Dion–Jacobson KCa2Nb3O10 [#11]
functional: HSE06
theoretical Eg (direct): 3.45 eV
theoretical band gap in the presence of spin-orbit coupling: 3.45 eV
observed: optical gap 3.5 eV (at an unstated temperature)

SrLa2Se4 [#122]
functional: HSE06
theoretical Eg (direct): 2.66 eV

Na2FeS3 [#4]
functional: r²SCAN
theoretical Eg (direct): 0.35 eV

LiTa5O13 [Pc]
functional: HSE06
theoretical Eg (direct): 4.47 eV
theoretical band gap in the presence of spin-orbit coupling: 4.00 eV

AlTaO4 [#86]
functional: HSE06
theoretical Eg (direct): 5.35 eV

CdZn3Sb2N6 [#4]
functional: r²SCAN+rVV10
theoretical Eg (direct): 0.50 eV

Tl4HfS4 [#2]
functional: HSE06
theoretical Eg (direct): 2.14 eV

KS9 [C2]
functional: HSE06
theoretical Eg (direct): 2.71 eV

double perovskite Sr2AlTaO6 [#225]
functional: HSE06
theoretical Eg (direct): 5.23 eV

Lu2SCl4 [#52]
functional: HSE06
theoretical Eg (direct): 5.16 eV

ZnBeS2 [#160]
functional: HSE06
theoretical Eg (direct): 4.48 eV

Nd3TaO7 [#63]
functional: HSE06
remark: 4f levels left out
theoretical Eg (direct): 5.07 eV

SiC3 [#122]
functional: HSE06
theoretical Eg (direct): 2.33 eV

BaNbSbO6 [#149]
functional: HSE06
theoretical Eg (direct): 4.12 eV
theoretical band gap in the presence of spin-orbit coupling: 4.11 eV

K3Ta(O2)4 [#121]
functional: PBE0
theoretical Eg (direct): 6.33 eV
calculated density: 3.78 g/cm³
formation energy ΔEcp relative to the most competing phases: 119 meV/atom

Ca2PI [R-3m]
functional: HSE06
theoretical Eg (direct): 2.76 eV
theoretical band gap in the presence of spin-orbit coupling: 2.41 eV
calculated density: 3.31 g/cm³
formation energy ΔEcp relative to the most competing phases: -54 meV/atom